1. SnSi5Ge6 [Pm, monoclinic]: PET-OMAD-S (machine-learned potential) bulk modulus 70 GPa
2. rosiaite-type nickel antimonate [P-31m, trigonal]: PBE largest spin moment on one atom 1.646 μB [measured: NiSb2O6 (P42/mnm): ordered moment 1.6 μB (for Ni, 1.5 K, neutron powder diffraction)]
3. SnI2, sheet: r²SCAN lowest optical phonon at the zone centre (negative if imaginary) 53.18 cm⁻¹
4. BiMg3PAs2 [P-6m2, hexagonal]: r²SCAN (remark: without LO-TO splitting) top optical phonon 427 cm⁻¹
5. WMg6SeO12 [R-3, rhombohedral]: PBEsol (remark: doubtful) hole mass (harmonic mean over directions) 5.283 m_e
6. Zn6SnSeTe6 [Cm, monoclinic]: HSE06@PBE computed smallest direct gap 1.002 eV
7. Mo2PTe2 [R-3m]: r2SCAN+rVV10 volume 22.4 Å³ per atom
8. Sr2CP2Cl2 [C2/m]: PET-OMat-S+D3(BJ) (machine-learned potential) shear modulus (Hill average) 7.68 GPa, Young's modulus (Hill average) 21.39 GPa, Poisson's ratio (Hill average) 0.393, longitudinal speed of sound in a polycrystal 3.898 km/s, transverse speed of sound in a polycrystal 1.637 km/s, elastic Debye temperature 184.8 K
9. TiZrHfN3 [C2/c, monoclinic]: r²SCAN energy of formation -1.89 eV per atom
10. ZnCd3Se2Te2 [P3m1, trigonal], -4.5% uniaxial deformation along [0001]: Stillinger-Weber (force field) volume 28.6 Å³ per atom
11. ZrHfAl2Si2 [P-3m1, trigonal]: PBE density of states within about 0.2 eV of the Fermi level 0.753 states/eV per atom
12. MgSc2C2 [P-6m2], +0.5% biaxial strain in the (0001) plane: MACE-MPA-0 (machine-learned potential) energy relative to the unstrained cell 0.509 meV/atom, mean in-plane stress, positive in tension 1.090 GPa
13. Mn2SiO4 [I-42m]: PBE (remark: not the ground state) largest spin moment on one atom 4.818 μB [measured: Mn2SiO4 (tephroite, Pnma): ordered moment 2.56 μB (single crystal, for Mn, 20 K, M1 site, antiferromagnetic component, in applied magnetic field, polarized neutron diffraction)]
14. CrMoW3N5 [P3m1, trigonal], -0.5% uniaxial deformation along [0001]: PBEsol volume 9.7 Å³ per atom
15. MoWNbSi6 [Fmm2, orthorhombic], +2.4% equibiaxial strain in (001): PET-MAD-S 1.6 (machine-learned potential) volume 14.2 Å³ per atom
16. PtRbCsCl6 [F-43m, cubic], under 4.5 GPa: GLLB-SC computed smallest direct gap 2.877 eV
17. BBiO4 [I-4, tetragonal]: AM05 shear modulus (Hill average) 12.59 GPa, Young's modulus (Hill average) 33.47 GPa, elastic constant C11 68.42 GPa, elastic constant C12 11.39 GPa, elastic constant C13 28.16 GPa
18. monoclinic HfO2 [P21/c], -3% biaxial strain in the (100) plane: PBE computed band gap 3.99 eV [measured: unstrained HfO2 (monoclinic, P21/c): band gap 5.7 eV]
19. ordered In0.5Ga0.5As [Cm, monoclinic], -0.8% uniaxial deformation along [010]: PBEsol volume 25.2 Å³ per atom
20. ZrSi2C3 [P3m1, trigonal]: PBE computed smallest direct gap 0.876 eV
21. ordered PbS0.25Se0.75 [P-6m2, hexagonal]: r²SCAN (remark: without LO-TO splitting) top optical phonon 177 cm⁻¹
22. sulvanite-type copper tantalum sulfide: PBE volume 21.6 Å³ per atom
23. Sc2O3 [R-3c], at 4 GPa: AM05 volume 11.3 Å³ per atom [measured: Sc2O3 (Ia-3) at ambient pressure: volume 11.92 Å³/atom (diffraction)]
24. CuHFCl [R3m, rhombohedral], +2% equibiaxial strain in (0001): PBE+D3(BJ) energy relative to the unstrained cell 3.904 meV/atom, mean in-plane stress, positive in tension 1.747 GPa
25. ordered PbS0.5Se0.5, atomically thin sheet, both in-plane lattice constants changed by -0.75%: PBEsol mean distance to the nearest neighbour 2.731 Å, height between the outermost atoms 2.785 Å, shortest distance from Pb to its first shell of neighbours 2.677 Å
26. GaScO3 [Pnma, orthorhombic], -1.5% uniaxial deformation along [001]: r2SCANh computed smallest direct gap 5.757 eV
27. orthorhombic nickel germanide, +1.6% uniaxial deformation along [100]: PBEsol density of states within about 0.2 eV of the Fermi level 0.302 states/eV per atom, energy relative to the unstrained cell 1.416 meV/atom, uniaxial stress, positive in tension 2.257 GPa
28. TeO2, sheet: HSE06@PBE computed band gap 3.70 eV
29. PtPdS2 [Pmmm, orthorhombic], Pmmm atomic arrangement with 33% mixed pairs: PBE energy of formation -0.40 eV per atom
30. ordered Ta0.5Nb0.5C [P-6, hexagonal], under 2.5 GPa: PBE computed band gap 0.00 eV
31. cesium hexafluorosilicate (Cs2SiF6) [Fm-3m, cubic]: HSE06@PBE computed smallest direct gap 9.077 eV
32. monoclinic AlGaO3 [C2/m, monoclinic], [001]–[010] shear strain: +5.4%: PBEsol energy relative to the unstrained cell 5.062 meV/atom, shear stress 3.002 GPa